First-principles data

hybrid DFT (HSE06) gives Mg₃CdHg₄Se₈ [C2] (remark: doubtful: it includes the strain energy of another functional's geometry) a ΔH_mix relative to MgHgSe₂ (C2/c) and CdHgSe₂ (C2/c) of 0.545 meV per atom.
hybrid DFT (HSE06) predicts that Si replacing P (SiP) (site 1 of 2) in NaYP₂O₇ [P2₁] (1 out of 8) has an energy of substitution of 1.88 eV.
v2-sregTM gives the (100) Sr₂PbGe₂ surface [Cmmm] (4.0 Å thin film) a work function of 3.50 eV.
hybrid DFT (HSE06) predicts that Sn replacing As (SnAs) in K₂CaMgAs₂ [P4̄m2] (1 out of 8) (remark: doubtful) has a calculated widest DOS gap near the Fermi level EF of 0.733 eV.
N12 predicts that a neutral O vacancy defect (VO) in LiBaOH [P4/nmm] (32-atom cell, chemical potentials of the pure elements) (remark: doubtful: it includes the strain energy of another functional's geometry) has a formation energy of 6.16 eV.
r2SCAN+SOC predicts that the (101̄0) Zr₂MoB₆ surface [P6/mmm] (18.6 Å thin film) has a work function of 4.13 eV.
r2SCAN+SOC gives the (100) surface of Ti2Pd2In [P4/mbm] (14.7 Å film) an average DOS within approximately ±0.2 eV of the Fermi level of 0.915 states/eV per atom.
MACE-MPA-0 (machine-learned potential) predicts that the neutral O self-interstitial (Oᵢ) in NaNpCO₅ [Pmn2₁] (32-atom cell, chemical potentials of the pure elements) has a formation energy of -0.50 eV.
optB88-vdW predicts that fischesserite Ag₃AuSe₂ (remark: doubtful: it includes the strain energy of another functional's geometry) has a ΔHf of -0.07 eV per atom. In experiments on it, the formation enthalpy is -77.17 kJ/mol (powder, 298.15 K, EMF of solid-state galvanic cells).
r2SCAN+SOC predicts that the (100) La₂Al₂Ge surface [Cmcm] (8.2 Å thin film) (remark: doubtful: the cells may differ in a second way, such as a distortion that only some of them made, so their differences needn't come from the stated change) has a work function of 3.20 eV.
r2SCAN+D3(BJ)-ATM predicts that TiTa₃Nb₂C₃ [P3m1] has an average DOS within approximately ±0.4 eV of the Fermi level of 0.454 states/eV per atom.
HISS predicts that the (101) BaCaPb surface [P4/nmm] (13.3 Å thin film) has an electron affinity (EA) of 3.84 eV.